DFT results

CsCl-type RuSi (Pm-3m) / DFT (PBE) / theoretical density: 8.471 g cm⁻³ / average nearest-neighbor distance: 2.543 angstrom / lattice parameter a: 2.936 angstrom / average of the 8 shortest interatomic distances from the Ru site: 2.543 angstrom [experiment: density 8.5 g/cm³ (β, B2), a = 2.9 Å (α, CsCl type)]
Li<sub>2</sub>TeO<sub>3</sub> (C2/c) / HSE06@PBE / theoretical E<sub>gap</sub>: 4.6 eV
HgAl<sub>2</sub>Te<sub>4</sub> (I-4), P = 1 GPa / DFT (PBEsol) / ΔV/V<sub>0</sub>: -2.975 %
BiFeO3 (R3c), +1% biaxial strain in the (10-10) plane / DFT-LDA / cell volume per atom: 11 A^3/atom [experiment: unstrained BiFeO3 (R3c): volume 12.48 Å³/atom (diffraction)]
W<sub>2</sub>NbCN<sub>2</sub> (Cm), Cm ordered phase, 56% dissimilar pairs / r2SCAN meta-GGA / mean density of states in a window of roughly ±0.4 eV centred on E<sub>F</sub>: 0.352 states/eV per atom / total energy with respect to the Pm-ordered phase: 0.970 meV/atom
WMoIrCoCu<sub>4</sub> (Amm2) / r2SCAN meta-GGA / cell volume per atom: 13 A^3/atom
Sn<sub>4</sub>S<sub>5</sub>Se<sub>3</sub> (Cm), Cm ordered phase, 50% dissimilar pairs / PBEsol0 (remark: doubtful: it includes the strain energy of another functional's geometry) / E − E(Cm order, 33% unlike pairs): -5.055 meV/atom
W<sub>2</sub>MoO<sub>9</sub> (Cmmm), uniaxial strain ∥ [100]: +2%, transverse dimensions constant / DFT (PBE) (remark: doubtful: the gap is so narrow that the bands may be inverted) / average electron effective mass: 0.23 m_0
rutile MgF<sub>2</sub>, (001) biaxial strain, ε<sub>∥</sub> = +1%, ε<sub>⊥</sub> = 0 / HSE06@PBE / theoretical E<sub>gap</sub>: 9.2 eV [experiment: unstrained MgF2 (P42/mnm): band gap 12.0 eV]
AlBN2 (P-3m1) / PBEsol+D3 / average electron effective mass: 0.84 m_0
Mg<sub>2</sub>ZnO<sub>3</sub> (P-3m1) / revPBE+D3(BJ) / theoretical E<sub>gap</sub>: 3.3 eV
Na2LiS3 (Amm2), +1% biaxial strain in the (001) plane / RPBE / harmonic mean of the directional hole effective masses: 0.932 m_0
TaMo3S5Se3 (Pm), +1.5% uniaxial strain along [001], other dimensions held / PBE+D3(BJ) / average nearest-neighbor distance: 2.443 angstrom / shortest bond length from S to its first coordination sphere: 2.407 angstrom / distance from S to its farthest first-shell neighbor: 2.439 angstrom
Li<sub>2</sub>MgSnGe<sub>2</sub> (R3m), (0001) biaxial strain, ε<sub>∥</sub> = +1.6%, ε<sub>⊥</sub> = 0 / optB88-vdW / mean density of states in a window of roughly ±0.2 eV centred on E<sub>F</sub>: 0.171 states/eV per atom
MgSnN2 (P3m1) / r2SCAN meta-GGA (remark: doubtful: so small a gap may close between the k-points) / theoretical E<sub>gap</sub>: 0.0 eV [experiment: MgSnN2 (alloy, Fm-3m): band gap 2.3 eV]
Ga3AlB2N6 (Cm), at 2.5 GPa / r2SCAN meta-GGA / lattice parameter a: 11.08 angstrom / cell parameter along the b axis: 2.972 angstrom / c-axis lattice parameter: 6.979 angstrom / theoretical density: 5.117 g cm⁻³ / average nearest-neighbor distance: 1.695 angstrom / shortest bond length from Al to its first coordination sphere: 1.781 angstrom